crystal	space group	system	method	remark	result	observed
SnSi5N8	Pm	oxygen-for-nitrogen substitution (site 6 of 8), 1 in 16	vdW-DF	doubtful: the moment doesn't fit the electron count, so bands are partly filled on this k-mesh	theoretical widest gap near the Fermi level 1.628 eV; theoretical gap between filled and empty levels 0.000 eV	-
Al3In2Sb5	Cm	-	PBE0@PBE	-	theoretical widest gap near the Fermi level 1.476 eV; theoretical gap between filled and empty levels 1.476 eV	-
Ge5Si3	P3m1	-	GGA-PBE	-	theoretical widest gap near the Fermi level 0.342 eV; theoretical gap between filled and empty levels 0.342 eV	-
Ga4Se3S	P3m1	under -2.4% of biaxial strain in the (0001) plane	HSE	-	theoretical widest gap near the Fermi level 2.128 eV; theoretical gap between filled and empty levels 2.128 eV	-
Zn4CdMgO6	Cm	neutral magnesium-on-zinc antisite (site 3 of 4), 24-atom cell	RPBE	-	theoretical widest gap near the Fermi level 0.955 eV; theoretical gap between filled and empty levels 0.955 eV	-
2H-SiC	P63mc	under -0.75% of biaxial strain in the (0001) plane	r²SCAN	-	theoretical widest gap near the Fermi level 2.559 eV; theoretical gap between filled and empty levels 2.559 eV	unstrained SiC (2H, P63mc): band gap = 3.2 eV
hexagonal La2O3	P-3m1	-	HSE06@PBE	-	theoretical widest gap near the Fermi level 5.598 eV; theoretical gap between filled and empty levels 5.598 eV	band gap = 5.5 eV (optical edge)
GeSi11	C2	-	r²SCAN	-	theoretical widest gap near the Fermi level 0.818 eV; theoretical gap between filled and empty levels 0.818 eV	-
TiSiC2	P3m1	Bi substituting for Si (site 4 of 4), 1 in 12	r²SCAN	-	theoretical widest gap near the Fermi level 1.061 eV; theoretical gap between filled and empty levels 0.000 eV	-
cubic perovskite CaSnO3	Pm-3m	Sr substituting for Ca, 1 in 8	rev-vdW-DF2	-	theoretical widest gap near the Fermi level 1.336 eV; theoretical gap between filled and empty levels 1.336 eV	undoped CaSnO3 (Pnma): optical gap = 4.44 eV (at an unstated temperature)
W3MoO12	P4	Nb substituting for W (site 1 of 3), 1 in 6	r²SCAN	-	theoretical widest gap near the Fermi level 0.374 eV; theoretical gap between filled and empty levels 0.000 eV	-
BeTe	F-43m	antimony-for-tellurium substitution, 1 in 16	GGA-PBEsol	-	theoretical widest gap near the Fermi level 1.629 eV; theoretical gap between filled and empty levels 0.000 eV	undoped BeTe (zincblende, F-43m): band gap = 2.7 eV
GeSi5N8	I-4	aluminum-for-silicon substitution (site 2 of 2), 10% Al	GGA-PBEsol	-	theoretical widest gap near the Fermi level 3.248 eV; theoretical gap between filled and empty levels 0.000 eV	-
InAlNa2Si4O12	C2	strontium-for-sodium substitution (site 2 of 2), 1 in 4	r²SCAN	-	theoretical widest gap near the Fermi level 4.503 eV; theoretical gap between filled and empty levels 0.000 eV	-
rock salt AlN	-	carbon-for-nitrogen substitution, 1 in 16	PBE0	-	theoretical widest gap near the Fermi level 5.111 eV; theoretical gap between filled and empty levels 0.000 eV; net spin moment of the cell 1 μB; largest spin moment on one atom 0.203 μB	undoped AlN (2H, P63mc): band gap = 6.2 eV (300 K)
WSeS	P-6m2	arsenic-for-sulfur substitution (site 1 of 2), 1 in 12	r²SCAN	-	theoretical widest gap near the Fermi level 0.408 eV; theoretical gap between filled and empty levels 0.000 eV	WSeS (P3m1): optical gap = 1.84 eV (film, 1 layer, photoluminescence band centre)